According to PET-MAD-S 1.6 (machine-learned potential), NbW₂Mo (space group Cmm2) has a V/N of 16.4 A^3/atom. At the r²SCAN level, LaYSc₂O₆ (space group P3̄m1) shows a V/N of 14.3 A^3/atom. According to PET-MAD-S 1.6 (machine-learned potential), Hf₃N₂O₃ (space group Cmcm) has a V/N of 14.0 A^3/atom. According to LDA, PtAgIr₃ (space group R3m) has a V/N of 14.5 A^3/atom. At the GGA-PBE level, LaCoAl₂ (space group Cmmm) (biaxial ε∥ = +3%, (001) plane) shows a V/N of 20.6 A^3/atom. According to PBE+D3(BJ), ScIn2Sb2As (space group P-6m2) has a V/N of 33.1 A^3/atom. As measured, InGaO3 (P63/mmc) has a volume of 11.42 Å³/atom (diffraction). At the GGA-PBEsol level, InGaO3 (space group C2/m) shows a V/N of 11.6 A^3/atom. At the PBE+U level, Gd₃Au₆Ga₂ (space group Im3̄m) shows a V/N of 21.9 A^3/atom.